[r²SCAN] KNaCoF5 (C2/m): maximum local spin moment = 3.200 Bohr magnetons
[GGA-PBEsol] Hg₃SSe₂ (I4̄m2): mass density = 7.877 g cm⁻³, avg. NN distance rNN = 2.610 Å, cell length a = 4.289 Å, lattice parameter c = 18.14 Å, mean distance between the mercury site and the 4 closest atoms = 2.625 Å
[PBEsol+D3] wurtzite ZnTe (P63mc): shear modulus (VRH average) = 23.73 GPa, isotropic Young's modulus in the Voigt–Reuss–Hill (VRH) scheme = 62.20 GPa, elastic stiffness c11 = 88.57 GPa, elastic stiffness c12 = 42.10 GPa, elastic stiffness c13 = 31.20 GPa; vs expt.: ZnTe (F-43m): shear modulus 23.5 GPa, Young's modulus 61.1 GPa
[GGA-PBE] γ-molybdenum monocarbide, under uniaxial strain of -0.5% in the [0001] direction: ⟨ε⊥⟩ = 0.101 %
[GGA-PBEsol] Pb₂Si₆CGe₇ (P3m1), pressurized to 1 GPa: density of electronic states g(E) within roughly 0.4 eV on either side of the Fermi level = 0.210 states/eV per atom
[GGA-PBEsol] rock-salt lead telluride (remark: without LO-TO splitting): highest-frequency Γ mode without LO–TO splitting = 45 1/cm; vs expt.: highest zone-centre phonon 18 cm⁻¹ (rock salt, 5 K, optical spectroscopy)
[HSE03] Ni₄TiGeO₈ (F4̄3m), biaxial ε∥ = +2.25%, (111) plane: maximum local spin moment = 1.700 Bohr magnetons
[GGA-PBE] LuAlTa2Se8 (Cm): mean distance between the aluminum site and the 5 closest atoms = 2.487 Å
[PBE+D3] matlockite-type BaFI (P4/nmm): effective mass of electrons = 0.46 mₑ
[r²SCAN+D4] fluorite-type mercuric fluoride: bulk modulus K = 108 GPa; vs expt.: bulk modulus 94.4 GPa (powder, high-pressure X-ray diffraction)
[GGA-PBEsol] Fe₃TlTe₃ (P6₃/m): density of electronic states g(E) within roughly 0.4 eV on either side of the Fermi level = 0.661 states/eV per atom, spin polarisation in the vicinity of the Fermi level = 33.49 %, maximum local spin moment = 2.192 Bohr magnetons
[SevenNet-0 (machine-learned potential)] Mn₆AgZnN₂ (P4/mmm): ΔHf = -0.2 eV/atom